Computed values

When MgZnO2 [#156] (P = 4 GPa) is calculated with PW91, the calculated lowest direct bandgap is 1.929 eV. In experiments on MgZnO2 (alloy, P63mc), the band gap is 4.5 eV (film).

When In5Al3N8 [#12] (+1% equibiaxial strain in (010), other strain components zero) is calculated with HSE06@PBE, the calculated lowest direct bandgap is 2.116 eV.

We ran B3LYP on GaPO4 [C2221] (+1.6% uniaxial strain along [010]) and found that its calculated lowest direct bandgap is 6.725 eV. In experiments on unstrained GaPO4 (P3121), the band gap is 7.1 eV.

We ran rSCAN on ScInGa2O6 [Cm] and found that its calculated lowest direct bandgap is 3.026 eV.

When a sheet of SnSe is calculated with HSE, the calculated lowest direct bandgap is 1.618 eV.

We ran RPBE on PbZnSe2 [#156] and found that its calculated lowest direct bandgap is 1.545 eV.

When Cs2SnBr2I4 [#44] is calculated with HSE06@PBE, the calculated lowest direct bandgap is 1.248 eV. As measured, Cs2SnBr2I4 (alloy, Fm-3m) has an optical gap of 1.4 eV (film, UV-vis-NIR absorption edge).

We ran LDA on SbTaO4 [#65] and found that its calculated lowest direct bandgap is 0.975 eV. Experimentally, SbTaO4 (Pna21) has a band gap of 3.7 eV (powder, diffuse reflectance).

When AsSi2TaO8 [#119] is calculated with HSE06@PBE, the calculated lowest direct bandgap is 3.655 eV.

We ran PBE+D3(BJ) on InAlAsSb [#25] and found that its calculated lowest direct bandgap is 0.187 eV.

When BaAl2ZrO6 [#155] is calculated with HSE06@PBE, the calculated lowest direct bandgap is 5.038 eV.

When WMoSTe3 [P3m1] (-1.2% uniaxial strain along [1-100]) is calculated with rVV10, the calculated lowest direct bandgap is 0.336 eV.

We ran HSE06@PBE on HfSnS4 [#156] and found that its calculated lowest direct bandgap is 2.686 eV.

When GeC7 [#215] (+1% equibiaxial strain in (001), other strain components zero) is calculated with HSEsol, the calculated lowest direct bandgap is 3.242 eV.

When an atomically thin sheet of WMoSe3Te is calculated with GGA-PBE, the calculated lowest direct bandgap is 1.400 eV.

We ran TPSS on 2H-LiNbS2 (P = 4 GPa) and found that its calculated lowest direct bandgap is 1.620 eV.

When W4S3Se5 [P3m1] (+2% biaxial strain in the (0001) plane, other dimensions held) is calculated with HSE06@PBE, the calculated lowest direct bandgap is 1.136 eV.

We ran HSE on Sn5Ge7 [#5] (+3% equibiaxial strain in (010), other strain components zero) and found that its calculated lowest direct bandgap is 0.320 eV.

When an atomically thin sheet of Sb2Se2Te (biaxial in-plane strain ε = +4.5%) is calculated with rev-vdW-DF2, the calculated lowest direct bandgap is 0.938 eV.

We ran HSE06@PBE on Bi4O4Cl3Br [#38] and found that its calculated lowest direct bandgap is 3.430 eV.

When BeLa2Sb2S [P-6m2] (on the lattice of BeLa2Sb2Se) is calculated with LDA, the calculated lowest direct bandgap is 0.556 eV.

We ran HSE on Cd2Zn2SeTe3 [R3m] and found that its calculated lowest direct bandgap is 1.295 eV.

We ran PBEsol+D3(BJ) on Al3PAsSb [#156] (at the lattice parameters of Ga3PAsSb) and found that its calculated lowest direct bandgap is 0.781 eV.

When WMoSe4 [Pmmn] (+1% biaxial strain in the (010) plane) is calculated with GFN1-xTB (tight binding), the calculated lowest direct bandgap is 1.385 eV. In experiments on unstrained WMoSe4 (alloy, P63/mmc), the smallest direct gap is 1.56 eV (optical absorption at room temperature).

We ran HSE06@PBE on Ge5Si7 [#156] and found that its calculated lowest direct bandgap is 0.965 eV.

We ran PW91 on a sheet of GeSe and found that its calculated lowest direct bandgap is 1.155 eV.

We ran LDA on MoSSe [#156] (-0.5% (0001) biaxial strain) and found that its calculated lowest direct bandgap is 0.829 eV.

When Ga4TeSeS2 [P3m1] (-3% biaxial strain in the (0001) plane) is calculated with r²SCAN+D3(BJ), the calculated lowest direct bandgap is 0.737 eV.

We ran HSE06@PBE on MgHg3S4 [#6] and found that its calculated lowest direct bandgap is 1.172 eV.

We ran HSE06@PBE on In4GaAlP6 [Pm] and found that its calculated lowest direct bandgap is 1.544 eV.

When Sr2ZrSnO6 [#87] (+1% (110) biaxial strain) is calculated with GGA-PBEsol, the calculated lowest direct bandgap is 4.040 eV.

We ran LDA on Ge3Si7 [#8] (shear strain of +1.5% between the [001] and [010] directions) and found that its calculated lowest direct bandgap is 0.790 eV.